Calculated properties

Crystal, Space group, System, Method, Remark, Calculated bandgap energy [eV], observed
MgAg2SiS4, P1, -, HSE06, -, 2.46, -
cubic perovskite lead titanium oxide, -, starting from the Pm-3m structure, PBE0, -, 3.43, -
LiInF2, P4/mmm, -, PBEsol+U, -, 0.69, -
In2SbF, -, isolated sheet, HSE06, -, 1.42, -
calcium hydride iodide (CaHI), -, isolated sheet, r2SCAN+D3(BJ)-ATM+SOC, -, 4.17, -
FeSi-type osmium monosilicide, P213, -1% isotropic strain within the (111) plane, GW (G0W0@PBE), -, 0.80, unstrained OsSi (P213): band gap 0.34 eV (direct)
Ti2NbGe6, C222, -3% isotropic strain within the (010) plane, PBEsol, -, 0.00, -
CuPt-ordered Ga2PAs, R3m, on the lattice of Al2PAs, PBE, -, 0.92, "unstrained Ga2PAs (alloy, F-43m): band gap 2.0 eV (300 K)"
HfTaTiO6, Imm2, -, SCAN, -, 0.00, -
ordered Al0.5Ga0.5P0.5As0.25Sb0.25, Cm, "-1.5% (100) biaxial strain, out-of-plane dimension fixed", HSE06@PBE, -, 1.27, -
Ge5C, P-62m, +2% isotropic strain within the (0001) plane, PBEsol, -, 0.00, -
In5Ga3Se8, P3m1, +1.2% shear strain between [0001] and [1-100], r2SCAN+D3(BJ), -, 0.79, -
TiCr2NbO8, Cmmm, under 4 GPa, revPBE, -, 0.00, -
ordered Ba0.5Ca0.5TaO3, I-42m, -, PBE, -, 0.00, -
Ba2YInSe5, Cmc21, -, r2SCAN, -, 1.62, "band gap 2.31 eV (powder, diffuse reflectance)"
MoFeSn, P63/mmc, -, SCAN, -, 0.00, -
LaYAl2O6, P-3m1, -, r2SCAN, -, 4.02, -
Ti5C3Si2, C2/m, under 3 GPa, r2SCAN, -, 0.00, -
CoCuSn2, P-3m1, -, AM05+SOC, -, 0.00, -
stannous oxide (SnO), Pmn21, -, HSE03, -, 1.92, "SnO (P4/nmm): band gap 0.7 eV (indirect, optical absorption)"
Pb3HfSnO7, I4mm, -, rSCAN, -, 2.43, -
Pb6S3Se2Te, P4/mmm, under 1 GPa, PBEsol, -, 0.00, -
4H-germanium carbide, -, -, LDA, "doubtful: the pseudopotential, basis or grid may have caused an error", 2.35, -
sudburyite (palladium monoantimonide), P63/mmc, +3% isotropic strain within the (10-10) plane, PBE, -, 0.00, "unstrained PdSb (B8_1, P63/mmc): band gap 0 eV (a metal, no gap)"